First-principles data

Q: What does rev-vdW-DF2 give for SnIn4Te7 in P-3m1?
A: The atomic volume is 31.3 Å³ per atom.

Task: estimate the vdW-DF-C09 result for AgPt5 in P4/mmm, tetragonal.
Answer: atomic volume 15.4 Å³ per atom

Q: What does r2SCAN+rVV10 give for PdLa in P6_3/mmc, hexagonal?
A: The atomic volume is 26.4 Å³ per atom.

Task: estimate the DFT (r2SCAN) result for Cd2STe in R3m, rhombohedral.
Answer: crystallographic density Dx 5.287 g/cc, mean nearest-neighbour distance 2.640 angstrom, a 4.400 angstrom, cell parameter along the c axis 64.83 angstrom and average distance from the Cd site to its 4 nearest neighbors 2.703 angstrom

Task: estimate the OFR2 result for GaCo3 in Fm-3m, cubic.
Answer: total magnetic moment per atom 1.05 μ_B/atom

Task: estimate the optPBE-vdW result for GdCa3NP2 in Immm, orthorhombic.
Answer: total magnetic moment per atom 1.00 μ_B/atom

Q: What does MACE-MPA-0 (machine-learned potential) give for InZnPt2Mg2 in P-4m2, tetragonal?
A: The second-order elastic constant C44 is 9.76 GPa, the Poisson's ratio νH in the Hill approximation is 0.407, the longitudinal wave velocity of the polycrystalline aggregate is 3.320 km/s, the polycrystalline transverse sound velocity is 1.313 km/s and the Debye temperature from elastic wave velocities is 162.3 K.

Task: estimate the PET-MAD-S 1.6+D3(BJ) (machine-learned potential) result for TeAsBr in P3m1, trigonal.
Answer: Voigt–Reuss–Hill shear modulus 15.61 GPa, aggregate Young's modulus Y (VRH) 38.44 GPa, second-order elastic constant C11 63.38 GPa, second-order elastic constant C12 16.47 GPa, second-order elastic constant C13 11.18 GPa and second-order elastic constant C33 28.05 GPa

Q: What does MS1 give for PdCaSb in P6_3/mmc, hexagonal (cell parameters taken from SrPdSb)?
A: The N(E) within ~0.2 eV of EF is 0.787 states/eV per atom.

Task: estimate the DFT (r2SCAN) result for MoZn2 in Cmcm.
Answer: N(E) within ~0.2 eV of EF 0.416 states/eV per atom

Task: estimate the DFT (r2SCAN) result for NiPtZr2Si4 in Pm, monoclinic (-1.5% equibiaxial strain in (100)).
Answer: atomic volume 15.6 Å³ per atom

Q: What does TPSS give for Hf2NbSnS8 in P2/m?
A: The N(E) within ~0.4 eV of EF is 0.271 states/eV per atom.

Task: estimate the DFT (PBEsol) result for IrCo6Ge4 in P3m1, trigonal.
Answer: crystallographic density Dx 10.07 g/cc, mean nearest-neighbour distance 2.347 angstrom, a 3.967 angstrom, cell parameter along the c axis 10.12 angstrom and average distance from the Ir site to its 11 nearest neighbors 2.594 angstrom

Q: What does MACE-MPA-0 (machine-learned potential) give for Fe4VTi3 in P4/mmm, tetragonal?
A: The second-order elastic constant C44 is 87.61 GPa, the Poisson's ratio νH in the Hill approximation is 0.273, the longitudinal wave velocity of the polycrystalline aggregate is 6.573 km/s, the polycrystalline transverse sound velocity is 3.672 km/s and the Debye temperature from elastic wave velocities is 521.8 K.

In experiments on KErS2 (R-3m), the volume is 25.17 Å³/atom (296 K, diffraction).
Q: What does CHGNet 0.3.0 (machine-learned potential) give for KErS2 in P63/mmc?
A: The atomic volume is 25.9 Å³ per atom.

Task: estimate the WC result for LiCu3 in Pm-3m.
Answer: second-order elastic constant C44 76.14 GPa, Poisson's ratio νH in the Hill approximation 0.327, longitudinal wave velocity of the polycrystalline aggregate 4.899 km/s, polycrystalline transverse sound velocity 2.485 km/s and Debye temperature from elastic wave velocities 369.1 K

Task: estimate the PET-OMat-S (machine-learned potential) result for Ga2In3BSb6 in P3m1, trigonal (+2% equibiaxial strain in (11-20)).
Answer: atomic volume 32.0 Å³ per atom

Task: estimate the optB86b-vdW result for Pb4Au4YLa3 in C2/m, monoclinic.
Answer: N(E) within ~0.4 eV of EF 0.455 states/eV per atom

Q: What does PET-OMat-S (machine-learned potential) give for Cu4Mg4EuCa in P-1, triclinic?
A: The formation energy per atom is -0.11 eV/atom.

Task: estimate the hybrid DFT (HSE06) result for LaTaP2 in R-3m.
Answer: calculated band gap 0.00 eV

Q: What does MACE-MPA-0 (machine-learned potential) give for BiTlInCs in R3m, rhombohedral?
A: The atomic volume is 43.5 Å³ per atom.

Q: What does DFT (r2SCAN) give for HfVNi4Si4 in Cmmm (remark: doubtful: a missing or small moment may come from starting with too little spin, or none)?
A: The crystallographic density Dx is 7.475 g/cc, the mean nearest-neighbour distance is 2.348 angstrom, the a is 5.101 angstrom, the unit-cell parameter b is 9.858 angstrom, the cell parameter along the c axis is 5.094 angstrom and the average distance from the V site to its 16 nearest neighbors is 2.922 angstrom.

Task: estimate the hybrid DFT (HSE06) result for ZnCd2HgS4 in I-42m.
Answer: absorption edge at α = 10 μm⁻¹ 3.538 eV, reflectance R at λ = 589 nm 19.49 %, n(589 nm) 2.539, imaginary refractive index (589 nm) 0.300, n(193 nm) 2.692 and imaginary refractive index (193 nm) 1.077

Task: estimate the hybrid DFT (HSE06) result for Cd2Zn4Mn in I4/mmm, tetragonal (remark: not the ground state; without LO-TO splitting).
Answer: ω_max(Γ) 217 1/cm